Simulation summary

[PBE0@PBE] SrSnZr₂O₆ in P4/mmm, #123: calculated minimum direct energy gap = 4.913 eV
[GGA-PBE] RbTaO₃ in Amm2, #38, using the KTaO₃ cell parameters: calculated energy band gap = 2.1 eV
[PET-OMat-S (machine-learned potential)] Hf2Ti2CrN5 in I4mm: volume per atom = 10 Å^3/atom
[GGA-PBE] BN, 2D sheet, uniaxial strain ε_xx = -1.2%, x ∥ shortest lattice vector (remark: without LO-TO splitting): highest phonon wavenumber at q = 0 (without LO–TO splitting) = 1379 cm^-1
[SCAN] TiSb in Fm3̄m, #225: near-Fermi-level density of states (DOS, window half-width ≈ 0.2 eV) = 1.023 states/eV per atom, average Fermi velocity = 3.680 10⁵ m/s
[r²SCAN] SnCuO₂, 2D sheet (remark: doubtful): vacuum work function = 5.1 eV
[GGA-PBEsol] BaSrZrSnO₆ in F4̄3m, #216, +3% strain applied along the [001] axis: D_calc = 6.192 g/cm^3, mean nearest-neighbour (NN) spacing = 2.228 Å, minimum distance from Zr to its nearest neighbors = 2.057 Å, maximum first-shell bond length around zirconium = 2.124 Å, average lateral strain = -0.623 %
[GGA-PBEsol] Fe₂GaP in P2₁, #4, +1.5% (001) biaxial strain: maximum first-shell bond length around gallium = 2.835 Å, ε_⊥ (normal to the (001) plane) = -1.343 %
[HSE] LaScO3 in P3m1, at 4.5 GPa: calculated energy band gap = 5.2 eV [expt.: LaScO3 (Pnma) at ambient pressure: band gap = 6.0 eV (onset of optical conductivity)]
[GGA-PBEsol] Pb₃Zr₂TiO₉ in Pm, #6: volume per atom = 14 Å^3/atom
[r²SCAN] PbF2 in Fm-3m: wavenumber of the lowest-lying optical phonon at the Brillouin zone centre (negative if imaginary) = 104.7 cm^-1, ⟨ε_∞⟩ = 3.176, n_avg (long-wavelength limit, mean over directions) = 1.782, refractive index difference n_e − n_o = 0.000 [expt.: electronic permittivity = 2.9 (fluorite, approximate value), refractive index = 1.7722 (at 550 nm, 293 K)]
[PET-OMat-S (machine-learned potential)] Cu₂AuSn in Fm3̄m, #225: formation energy from the elements = 0.0 eV per atom
[GGA-PBE] rutile VO2 in P42/mnm: D_calc = 4.563 g/cm^3, mean nearest-neighbour (NN) spacing = 1.931 Å, unit-cell parameter a = 4.601 Å, c = 2.852 Å, d_min(V–any atom) = 1.931 Å [expt.: density = 4.65 g/cm³ (C4 (rutile type)), a = 4.54 Å (rutile, X-ray diffraction)]
[GGA-PBE] GaAl3O6 in R32: formation energy from the elements = -2.7 eV per atom
[GGA-PBEsol] Sr₂TiPbO₆ in P4/mmm, #123: unit-cell parameter a = 4.078 Å, c = 8.109 Å, D_calc = 6.481 g/cm^3, mean nearest-neighbour (NN) spacing = 2.140 Å
[r²SCAN] La₂NiS₄ in I4/mmm, #139: near-Fermi-level density of states (DOS, window half-width ≈ 0.2 eV) = 0.594 states/eV per atom, DOS spin polarization near E_F = -48.04 %, max. atomic spin moment m_s = 0.887 μ_B